Simulation summary

TaPd2Cu [I4/mmm] by PET-OMat-S (machine-learned potential) => volume per atom 14.9 Å³ per atom
FeOsRhGe [F-43m] by PBEsol+SOC => density of states within about 0.2 eV of the Fermi energy 0.846 states/eV per atom, maximum local spin moment 2.924 μB, maximum on-site orbital magnetic moment (absolute value) 0.094 μB
BiSbSeTe2 [C2/m] by rVV10 => calculated VBM–CBM gap 0.00 eV
ZnAlSbTe [R3m], +2% uniaxial strain along [1-100], other dimensions held by AK13 => average high-frequency dielectric constant 8.178, long-wavelength index of refraction (isotropic average) 2.860
Sc2PC [R-3m] by r2SCAN => calculated VBM–CBM gap 0.00 eV
As3PS6 [P21] by r2SCAN+D3(BJ) => volume per atom 23.4 Å³ per atom
Ba2SiO4 [Fddd], on the lattice of Sr2SiO4 by r2SCAN (remark: without LO-TO splitting) => highest-frequency Γ mode without LO–TO splitting 980 cm⁻¹; vs experiment: unstrained Ba2SiO4 (Pnma): highest zone-centre phonon = 910 cm⁻¹ (powder, Raman)
CaHOF [Pmn2_1] by SevenNet-0 (machine-learned potential) => formation energy per atom -2.67 eV atom⁻¹
MgYAuGa [F-43m] by HSE06 => minimum optical phonon frequency ω_min at the Γ point (imaginary modes negative) 82.57 cm⁻¹
NbIrTiAl [F-43m] by r2SCAN (remark: not the ground state; without LO-TO splitting) => highest-frequency Γ mode without LO–TO splitting 312 cm⁻¹
Ca2BaTe3 [P-3m1] by PBEsol => formation energy per atom -1.66 eV atom⁻¹
CsRb3I8 [Cm] by PET-OMAD-S (machine-learned potential) => volume per atom 50.5 Å³ per atom
Hg2Br3I [Cm], at 0.5 GPa by BEEF-vdW (remark: without LO-TO splitting) => highest-frequency Γ mode without LO–TO splitting 229 cm⁻¹
VGe2 [I4/mmm], +1.8% shear strain between [001] and [110] by PBEsol (remark: without LO-TO splitting) => highest-frequency Γ mode without LO–TO splitting 247 cm⁻¹
In2Al2As3Sb [R3m], +1% uniaxial strain along [1-100] by PBEsol (remark: without LO-TO splitting) => highest-frequency Γ mode without LO–TO splitting 345 cm⁻¹
tetragonal GeP [I4mm] by HISS => density of states within about 0.2 eV of the Fermi energy 0.163 states/eV per atom, mean carrier speed at the Fermi energy 18.20 10⁵ m/s
Na2AuPO4 [I-42m] by r2SCAN+D3(BJ)-ATM => effective mass of electrons 0.46 mₑ
TaW2B6 [R-3m], -1.5% uniaxial strain along [11-20], other dimensions held by PBEsol (remark: without LO-TO splitting) => highest-frequency Γ mode without LO–TO splitting 930 cm⁻¹
CdGa2SiO6 [R3] by SCAN (remark: doubtful: it includes the strain energy of another functional's geometry) => formation energy per atom -2.12 eV atom⁻¹
Ti2RuMoC4 [P2/m] by PBEsol => volume per atom 9.8 Å³ per atom
Li2AuAs [P63/mmc] by HSE06 => minimum optical phonon frequency ω_min at the Γ point (imaginary modes negative) 18.03 cm⁻¹
Rb4Li2BiSb [Amm2] by r2SCAN => volume per atom 40.6 Å³ per atom
Au2HgSiSSe3 [Cm], on the lattice of Ag2HgSiSSe3 by DD-RSH-CAM => calculated VBM–CBM gap 1.24 eV
Ca3Te2Se [Immm] by HSE06 => formation energy per atom -1.95 eV atom⁻¹
CsKBr2 [R-3m], at 1 GPa by r2SCAN+SOC => volume per atom 39.5 Å³ per atom
MgHgO2 [P63/mmc] by PET-OMAD-S (machine-learned potential) => minimum optical phonon frequency ω_min at the Γ point (imaginary modes negative) -41.42 cm⁻¹
Sr6Ag3AlSn2 [C2], -1% uniaxial strain along [001] by r2SCAN => minimum optical phonon frequency ω_min at the Γ point (imaginary modes negative) -25.71 cm⁻¹
Sr2H4SeS3 [Cm], -1% uniaxial strain along [001] by evGW0@PBEsol => calculated VBM–CBM gap 5.47 eV
HfTaNb [Imma] by r2SCAN+SOC => volume per atom 19.8 Å³ per atom
inverse perovskite La3InN by r2SCAN => density of states within about 0.4 eV of the Fermi energy 0.492 states/eV per atom, largest normal-mode wavenumber at the simulation cell's Brillouin-zone center 331.5 cm⁻¹
Ca2ICl3 [Cm] by DD-r2SCANH => calculated direct band gap 6.987 eV
ScAl4As5 [I-4] by MACE-MPA-0 (machine-learned potential) => bulk modulus K 71 GPa